Within r2SCAN, Mg2GeS4 in I-42m (at 300 K) is found to have a κL of 6.7 W/(m K), a phonon thermal conductivity of the isotopically pure crystal of 6.8 W/(m K), a lattice thermal conductivity of a polycrystal with 100 nm grains of 4.2 W/(m K), a lattice thermal diffusivity of 4.5 mm²/s, an isochoric heat capacity per unit volume of 1.51 MJ/(m³ K) and a heat-capacity-weighted anharmonic linewidth-to-frequency ratio in percent of 1.3.
Within r2SCAN, Ba4RhSbO8 in Cmmm, #65 (300 K) is found to have a κ_lat (a axis) of 4.5 W/(m K), a lattice thermal conductivity along the b axis of 2.8 W/(m K) and a κph ∥ c of 4.2 W/(m K).
Within r2SCAN+rVV10, Nd2Te3 in Pnma, #62 (300 K) is found to have a κ_lat (a axis) of 1.8 W/(m K), a lattice thermal conductivity along the b axis of 2.6 W/(m K) and a κph ∥ c of 1.5 W/(m K).
Y2NiRuO6 in P21/c (at 300 K) was studied in r2SCAN+U, where its κ_lat (a axis) equals 5.9 W/(m K), its lattice thermal conductivity along the b axis equals 7.0 W/(m K) and its κph ∥ c equals 6.3 W/(m K).
Within r2SCAN, YBO3 in R-3c, #167 (300 K) is found to have a κL of 6.5 W/(m K), a phonon thermal conductivity of the isotopically pure crystal of 6.6 W/(m K), a lattice thermal conductivity of a polycrystal with 100 nm grains of 4.8 W/(m K), a lattice thermal diffusivity of 2.9 mm²/s, an isochoric heat capacity per unit volume of 2.28 MJ/(m³ K) and a heat-capacity-weighted anharmonic linewidth-to-frequency ratio in percent of 2.0.
LiCoPO4 in C2/c, #15 (300 K) was studied in r2SCAN+U, where its κL equals 7.3 W/(m K), its phonon thermal conductivity of the isotopically pure crystal equals 7.3 W/(m K), its lattice thermal conductivity of a polycrystal with 100 nm grains equals 5.4 W/(m K), its lattice thermal diffusivity equals 2.6 mm²/s, its isochoric heat capacity per unit volume equals 2.86 MJ/(m³ K) and its heat-capacity-weighted anharmonic linewidth-to-frequency ratio in percent equals 3.3.
Within r2SCAN, ordered AgBSe0.5S1.5 in C2, #5 (300 K) is found to have a κL of 1.5 W/(m K), a phonon thermal conductivity of the isotopically pure crystal of 1.5 W/(m K), a lattice thermal conductivity of a polycrystal with 100 nm grains of 1.3 W/(m K), a lattice thermal diffusivity of 0.74 mm²/s, an isochoric heat capacity per unit volume of 2.03 MJ/(m³ K) and a heat-capacity-weighted anharmonic linewidth-to-frequency ratio in percent of 3.4.
In experiments on Cu2ZnSnS4 (I-4), the thermal conductivity is 5.1 W/(m K) (single crystal, 295 K, 3-omega method). Within r2SCAN, Cu2ZnSnS4 in P-42m, #111 (300 K) is found to have a κL of 10 W/(m K), a phonon thermal conductivity of the isotopically pure crystal of 10 W/(m K), a lattice thermal conductivity of a polycrystal with 100 nm grains of 4.2 W/(m K), a lattice thermal diffusivity of 5.2 mm²/s, an isochoric heat capacity per unit volume of 1.91 MJ/(m³ K) and a heat-capacity-weighted anharmonic linewidth-to-frequency ratio in percent of 2.0.